First-principles data

Q: What does PBEsol give for ordered Ga0.8Al0.2P0.2As0.8 [#8] (+2.25% biaxial strain in the (001) plane, other dimensions held)?
A: The mean nearest-neighbour (NN) spacing is 2.446 angstrom, the distance from aluminum to the closest atom in its first coordination shell is 2.478 angstrom and the maximum distance from Al to its first-shell neighbors is 2.490 angstrom.

Task: estimate the LDA result for SrTaNb2O6 [#38] (+1.6% uniaxial strain along [001], other dimensions held).
Answer: DOS within ~0.2 eV of E_F 0.303 states/eV per atom and tension-positive uniaxial stress 5.434 GPa

Task: estimate the PBE+D3(BJ) result for ordered InTe0.5Se0.25S0.25 [#156].
Answer: Voigt–Reuss–Hill shear modulus 14.00 GPa, Hill-averaged Young's modulus 35.97 GPa, elastic tensor component C11 57.75 GPa, elastic tensor component C12 19.72 GPa, elastic tensor component C13 17.16 GPa and elastic tensor component C33 35.25 GPa

Q: What does r²SCAN give for SrCd2Sb2 [#164]?
A: The calculated band gap is 0.35 eV.

Task: estimate the r²SCAN result for Cd3Sn5O8 [Imm2] (remark: doubtful: it includes the strain energy of another functional's geometry).
Answer: E_f -1.22 eV per atom

Task: estimate the PBEsol result for α-BiB3O6 [C2] (-2.4% uniaxial strain along [001]).
Answer: calculated band gap 3.83 eV
In the lab, unstrained BiB3O6 (C2) shows a band gap of 4.55 eV (single crystal).

Task: estimate the PBEsol result for GaAl2N3 [#71] (-0.8% uniaxial strain along [100]) (remark: without LO-TO splitting).
Answer: highest phonon wavenumber at q = 0 (without LO–TO splitting) 653 cm^-1

Task: estimate the LDA result for Li8PbO6 [R-3] (at 2.5 GPa).
Answer: hole eff. mass (directional harmonic avg.) 1.559 mₑ